First-principles data

We ran HSE06 on cubic Mg4HfSnO8 (space group F-43m) and found that its computed widest band gap in the vicinity of the Fermi level is 4.447 eV and its computed ε(lowest unoccupied) − ε(highest occupied) is 4.447 eV.
When In3GaP2As2 (space group P-4m2) is calculated with DD-RSH-CAM, the computed widest band gap in the vicinity of the Fermi level is 0.929 eV and the computed ε(lowest unoccupied) − ε(highest occupied) is 0.929 eV.
When the neutral O vacancy (next to 1 Mo) in tetragonal TiV2MoO10 (space group P4) (28 atoms per supercell) is calculated with DD-PBE0 (remark: doubtful), the computed widest band gap in the vicinity of the Fermi level is 1.575 eV.
We ran DD-PBE0 on a S-for-Se substitution in tetragonal Zn3Se2Te (space group I-4m2) (1 in every 10 substituted) and found that its computed widest band gap in the vicinity of the Fermi level is 1.983 eV and its computed ε(lowest unoccupied) − ε(highest occupied) is 1.983 eV.
As measured, PtS (P42/mmc) has a band gap of 1.4 eV (powder, diffuse reflectance). When tetragonal platinum monosulfide (space group P42/m) is calculated with MN12-SX, the computed widest band gap in the vicinity of the Fermi level is 1.528 eV and the computed ε(lowest unoccupied) − ε(highest occupied) is 1.528 eV.
Experimentally, CdAs2 (I4122) has a band gap of 1.0 eV (tetragonal). We ran revTPSS on tetragonal cadmium diarsenide (space group I4122) and found that its computed widest band gap in the vicinity of the Fermi level is 0.359 eV and its computed ε(lowest unoccupied) − ε(highest occupied) is 0.359 eV.
We ran DD-RSH-CAM on a F-for-H substitution in K2PtCl6-type potassium hexahydridosilicate (1 in every 24 substituted) and found that its computed widest band gap in the vicinity of the Fermi level is 4.720 eV and its computed ε(lowest unoccupied) − ε(highest occupied) is 4.720 eV.
When a neutral Mo antisite on the Te site (site 5 of 6) in monoclinic WMo3Se2Te6 (space group Cm) (24 atoms per supercell) is calculated with HSE06, the computed widest band gap in the vicinity of the Fermi level is 0.462 eV and the computed ε(lowest unoccupied) − ε(highest occupied) is 0.000 eV.